First-principles data

Calculations on B₄O₁₄Sr₅Te (P4/mnc, tetragonal) with HSE yield a ΔHf of -2.6 eV/atom.

With r²SCAN, we obtain for the (010) surface of CaCuIn2 (Cmcm) (remark: on (010), C next to Ca, O to Ca and In) an energy barrier for CO₂ dissociation from the molecularly adsorbed state (r²SCAN) of 0.97 eV, a CO₂ dissociated-state energy with the fragments next to each other (r2SCAN meta-GGA) of -0.98 eV and an ETS for CO₂ dissociation in r2SCAN of -0.52 eV.

With r²SCAN, we obtain for the (1 1 1) surface of CrB-type tantalum monoboride an adsorption energy of intact CH₄ (r²SCAN) of -0.29 eV.

With r²SCAN, against HSE06's band edges, we obtain for Inᵢ in bixbyite indium sesquioxide (Ia-3, cubic) a deepest defect level measured from the nearest band edge of 0.11 eV.

Calculations on monoclinic GaTe (C2/m) with r²SCAN+rVV10 yield a ΔHf of -0.4 eV/atom. Measurements on GaTe (C2/m) find a formation enthalpy of -78.8 kJ/mol (298 K, calorimetry).

With r²SCAN, we obtain for the (201) surface of Ta2WSn (P42/mmc) a workfunction of 4.4 eV.

With HSE, we obtain for BS₃Tl₃ (P2₁/m, monoclinic) a calculated smallest direct gap of 1.83 eV.

With r²SCAN+rVV10, we obtain for BiCsS₄Si (P2₁/c, monoclinic) a volume of 28 Å3/atom. Experimentally, it has a volume of 27.98 Å³/atom (153 K, diffraction).

With r²SCAN, we obtain for Pd₂Si₂Th (I4/mmm, tetragonal) a magnetic moment of 0.0 μB per atom.

With r²SCANh, we obtain for Ag₁₆BiCa₇Se₁₆ (P-3m1, trigonal) a ΔHf of -0.9 eV/atom.

Calculations on the (11-20) surface of Cd₃GaSbTe₃ (R3m, rhombohedral) with r²SCAN+rVV10 yield a γ_surf of 0.4 J m-2.

With r²SCAN, we obtain for a dilute Nb solute in C₂TaZr₂ (C2/c, monoclinic) a Nb solution energy E_sol of 0.02 eV, a Nb dissolution enthalpy under solute-saturated conditions of 0.02 eV and a Nb-induced volume change per dopant atom of 0.6 Å^3.

Calculations on dicalcium stannate (Pbam, orthorhombic) with r²SCAN yield a magnetic moment of 0.0 μB per atom.

Calculations on the (2 0 1) surface of GaIrV₆ (Pm-3, cubic) with r²SCAN yield a γ_surf of 2.9 J m-2.

With r²SCAN, we obtain for Ba₃O₃S₄V₂ (P6₃, hexagonal) a bulk elastic modulus of 49 GPa.

Calculations on As₂Ca₃Pt (Pnma, orthorhombic) with r²SCAN+rVV10 yield a bulk elastic modulus of 57 GPa.